DFT results

Within TPSSh, a neutral Sn monovacancy in MgTl2SnTe4 [#121] (32 atoms/cell) is found to have a theoretical widest band gap in the vicinity of the Fermi level of 0.804 eV and a theoretical HOMO-LUMO energy gap ΔEHL of 0.804 eV. Within DD-RSH-CAM, Ge substituting for S (site 3 of 3) in Cu2CdSiS4 [Pmn21] (12.5% Ge) (remark: doubtful) is found to have a theoretical widest band gap in the vicinity of the Fermi level of 1.045 eV and a theoretical HOMO-LUMO energy gap ΔEHL of 1.045 eV. In the lab, undoped Cu2CdSiS4 (orthorhombic, Pmn21) shows a band gap of 2.45 eV. BaH5O3Br [#129] was studied in HSE06+D3(BJ), where its theoretical widest band gap in the vicinity of the Fermi level equals 6.365 eV and its theoretical HOMO-LUMO energy gap ΔEHL equals 6.365 eV. A Cl substitutional on S (site 2 of 2) in Na3BS3 [#15] (substituted fraction x = 1/12) was studied in HSE, where its theoretical widest band gap in the vicinity of the Fermi level equals 1.717 eV, its theoretical HOMO-LUMO energy gap ΔEHL equals 1.717 eV, its total magnetic moment per cell equals 1 Bohr magnetons and its highest spin magnetic moment among all atomic sites equals 0.281 Bohr magnetons. Within GGA-PBEsol, Ce substituting for Ta in Ta2O5 [Cmmm] (1 in 12) is found to have a theoretical widest band gap in the vicinity of the Fermi level of 2.163 eV and a theoretical HOMO-LUMO energy gap ΔEHL of 0.000 eV. In experiments on undoped Ta2O5 (phase not stated), the band gap is 3.9 eV. An Ir substitutional on Cu in tetragonal spinel GeCu2O4 (substituted fraction x = 1/8) was studied in DFT-LDA, where its theoretical widest band gap in the vicinity of the Fermi level equals 0.804 eV and its theoretical HOMO-LUMO energy gap ΔEHL equals 0.000 eV. A neutral Li interstitial defect in BaZnO2 [#63] (32 atoms/cell) was studied in r2SCAN+D3(BJ)-ATM, where its theoretical widest band gap in the vicinity of the Fermi level equals 2.888 eV and its theoretical HOMO-LUMO energy gap ΔEHL equals 0.000 eV. Within HSE, a H substitutional on O in LiNbO3-type MgTiO3 [#161] (substituted fraction x = 1/24) is found to have a theoretical widest band gap in the vicinity of the Fermi level of 2.960 eV, a theoretical HOMO-LUMO energy gap ΔEHL of 1.911 eV, a total magnetic moment per cell of 1 Bohr magnetons and a highest spin magnetic moment among all atomic sites of 0.689 Bohr magnetons. When undoped MgTiO3 (geikielite, R-3) is measured, the band gap is 3.7 eV. Within HISS, a Bi substitutional on Si (site 1 of 2) in two-layer pseudowollastonite (CaSiO3) (substituted fraction x = 1/6) (remark: doubtful) is found to have a theoretical widest band gap in the vicinity of the Fermi level of 3.141 eV. Within HISS, a Hg substitutional on Zn (site 2 of 4) in 8H-ZnS (Hg doping level: 12.5%) is found to have a theoretical widest band gap in the vicinity of the Fermi level of 2.541 eV and a theoretical HOMO-LUMO energy gap ΔEHL of 2.541 eV. In experiments on undoped ZnS (8H, P63mc), the band gap is 3.83 eV. RaAlO6I [#149] was studied in HSE, where its theoretical widest band gap in the vicinity of the Fermi level equals 4.519 eV and its theoretical HOMO-LUMO energy gap ΔEHL equals 4.519 eV. A Sn substitutional on Nb in SrAlNbO5 [#15] (substituted fraction x = 1/4) was studied in DD-RSH-CAM (remark: doubtful: the run may have ended in a false, metastable or unconverged electronic or spin state), where its theoretical widest band gap in the vicinity of the Fermi level equals 4.751 eV, its theoretical HOMO-LUMO energy gap ΔEHL equals 0.000 eV and its highest spin magnetic moment among all atomic sites equals 0.249 Bohr magnetons. A neutral H monovacancy (site 1 of 2) in Li2H4O2BrI [#25] (40 atoms/cell) was studied in DFT-LDA, where its theoretical widest band gap in the vicinity of the Fermi level equals 2.637 eV and its theoretical HOMO-LUMO energy gap ΔEHL equals 0.468 eV. Neutral antisite Hg on the Na sublattice in Na2HgBr4 [#65] (28 atoms/cell) was studied in DD-r2SCANH (remark: doubtful), where its theoretical widest band gap in the vicinity of the Fermi level equals 1.941 eV. Within HSE, InGa2Al2N5 [#107] is found to have a theoretical widest band gap in the vicinity of the Fermi level of 1.548 eV and a theoretical HOMO-LUMO energy gap ΔEHL of 1.548 eV. A Pb substitutional on In (site 1 of 5) in In5Ga3P8 [#1] (substituted fraction x = 1/10) was studied in HSE, where its theoretical widest band gap in the vicinity of the Fermi level equals 1.029 eV and its theoretical HOMO-LUMO energy gap ΔEHL equals 0.000 eV. Neutral antisite N on the Ga sublattice in Ga2Al3N5 [#119] (50 atoms/cell) was studied in r²SCAN (remark: doubtful), where its theoretical widest band gap in the vicinity of the Fermi level equals 0.867 eV. In the lab, Ga2Al3N5 (alloy, P63mc) shows a band gap of 5.0 eV (film, 10 K, band-edge photoluminescence peak). Bi substituting for Li in LiLa2FeO6 [R-3] (1 in 4) was studied in HSE (remark: not the ground state; doubtful), where its theoretical widest band gap in the vicinity of the Fermi level equals 2.458 eV. Within DSH, a neutral F monovacancy in lacroixite (NaAlPO4F) (48 atoms/cell) (remark: doubtful) is found to have a theoretical widest band gap in the vicinity of the Fermi level of 4.427 eV. Within M08-HX, a neutral Ge monovacancy (site 2 of 2) in Zn3Ga2Ge3N8 [#81] (32 atoms/cell) (remark: doubtful) is found to have a theoretical widest band gap in the vicinity of the Fermi level of 2.887 eV. Within r²SCAN, a Fe substitutional on vanadium in scheelite-type YVO4 (substituted fraction x = 1/4) is found to have a theoretical widest band gap in the vicinity of the Fermi level of 0.732 eV and a theoretical HOMO-LUMO energy gap ΔEHL of 0.732 eV. In experiments on undoped YVO4 (I41/amd), the band gap is 3.8 eV. In3AlAs4 [#6] was studied in HSE, where its theoretical widest band gap in the vicinity of the Fermi level equals 0.931 eV and its theoretical HOMO-LUMO energy gap ΔEHL equals 0.931 eV. Within GGA-PBEsol, Li2BF5 [#70] (remark: doubtful: it relaxed to a cell whose proportions differ from the given one's by over 8%) is found to have a theoretical widest band gap in the vicinity of the Fermi level of 7.670 eV and a theoretical HOMO-LUMO energy gap ΔEHL of 7.670 eV. TiI2O7 [#36] was studied in DD-RSH-CAM, where its theoretical widest band gap in the vicinity of the Fermi level equals 4.526 eV and its theoretical HOMO-LUMO energy gap ΔEHL equals 4.526 eV.